β-Cu2HgI4 (I-42m), -3% uniaxial strain along [001] / DFT-PBEsol / minimum optical phonon frequency ω_min at the Γ point (imaginary modes negative): 38.59 1/cm
TaTi2SiC4 (P3m1) / r2SCAN+SOC / formation enthalpy: -0.25 eV atom⁻¹
Sn4SSeTe2 (Pm) / hybrid DFT (HSE06) / calculated bandgap: 0.66 eV
palmierite-type Ba3Nb2O8 (R-3m), -0.8% biaxial strain in the (0001) plane / hybrid DFT (HSE06) / calculated smallest valence-to-conduction band gap at the same k-point: 6.260 eV
Sc4PN3 (Pm-3m) / RPA@r2SCAN / formation enthalpy: -1.59 eV atom⁻¹
InGaBP3 (Cm) / DFT-PBEsol / compression modulus: 94 GPa
HfTiNbN3 (I4mm) / r2SCAN+SOC / V/N: 10.8 Å^3/atom
indium oxide (In2O3) (Pnma) / r2SCAN+D3(BJ)-ATM (remark: doubtful: it includes the strain energy of another functional's geometry) / formation enthalpy: -1.66 eV atom⁻¹; vs lab value: In2O3 (Ia-3): formation enthalpy -221.3 kcal/mol, or -1.919 eV/atom (298 K)
zinc metastannate (ZnSnO3) (Amm2) / RPA@r2SCAN / formation enthalpy: -1.53 eV atom⁻¹
RbAu3Te2 (P-3m1) / hybrid DFT (HSE06) (remark: doubtful: two programs disagree under PBEsol) / a-axis lattice constant: 6.404 Å / lattice parameter c: 6.127 Å
zircon-type lutetium orthovanadate, +2.4% uniaxial strain along [001] / DFT (r2SCAN) / V/N: 12.9 Å^3/atom; vs lab value: unstrained LuVO4 (I41/amd): volume 12.80 Å³/atom (298 K, diffraction)
LuAgSn (P6_3mc) / BLYP / calculated bandgap: 0.00 eV
Mg2AsSbO6 (R-3) / SevenNet-l3i5 (machine-learned potential) (remark: without LO-TO splitting) / highest optical phonon frequency at Γ: 625 1/cm
MgY2 (P4/mmm) / optB86b-vdW / density of states within about 0.4 eV of the Fermi energy: 1.326 states/eV per atom
LaAgZnSb2 (P3m1) / DFT-PBEsol / V/N: 26.0 Å^3/atom
TiIr3 (Pm-3m), on the lattice of TiNi3 / DFT-PBEsol / resistivity ρ at 300 K: 4.2 μΩ·cm